Compound  Space group  System  Theory  Remark  Total magnetic moment per atom [μB/atom]  experiment
GaFeO3  R32  +2.4% biaxial strain in the (11-20) plane  DFT-PBE  not the ground state  1.0  unstrained GaFeO3 (orthorhombic Pc2_1n, Pna21): saturation moment per atom = 0.09 μB (ceramic, 5 K, vibrating sample magnetometry)
MgCr2O4  Cmc21  -0.5% uniaxial strain along [001]  DFT-PBE  -  0.0  -